Within PBE, wurtzite aluminium antimonide (No. 186) ((0001) biaxial strain, ε = +2.4%) (remark: without LO-TO splitting) is found to have a maximum zone-center phonon frequency (no LO-TO splitting) of 303 1/cm. In the lab, unstrained AlSb (F-43m) shows a highest zone-centre phonon of 319 cm⁻¹ (infrared reststrahlen reflectivity). Ni3CoSi8 (No. 221) ((001) biaxial strain, ε = -0.5%) was studied in PBE, where its volume equals 13 Å³ per atom.